formula	space group	case	theory	calculated width of the largest electronic gap close to E_F [eV]	calculated gap between the highest occupied and lowest unoccupied levels [eV]	measured
GeTe	-	Sb atom occupying a Ge lattice site (Sb_Ge) in a sheet, x_Sb = 12.5%	PBE	0.473	0.000	-
2H-WS2	P63/mmc	neutral O interstitial, 24-atom cell	PBE0	2.178	2.178	WS2 (layered van der Waals crystal, P63/mmc): band gap = 1.4 eV (300 K, ionic liquid-gated ambipolar transistor transfer curves)
InGa3As4	Amm2	Hg substituting for In, 1 in 4	r²SCAN+rVV10	0.230	0.000	In0.25Ga0.75As (alloy, F-43m): band gap = 1.18 eV (film, strained on GaAs, optical measurement)
Sc3In5N8	Cmm2	-	LDA	0.920	0.920	-
21R-SiC	-	Al atom occupying a Si lattice site (Al_Si) (site 5 of 7), x_Al = 4.76%	PBEsol	1.480	0.000	undoped SiC (21R, R3m): band gap = 2.86 eV (4.2 K, indirect, exciton gap (exciton binding energy not added))
GeSi5N8	I-4	-	PBEsol	3.425	3.425	-
ZnCdMgO3	P3m1	neutral Zn vacancy (V_Zn), 24-atom supercell	PBEsol	1.177	0.000	-
cubic BaF2	Fm-3m	Cs substituting for Ba, 12.5% Cs	PBE	6.541	0.000	undoped BaF2 (cubic fluorite, Fm-3m): band gap = 11.0 eV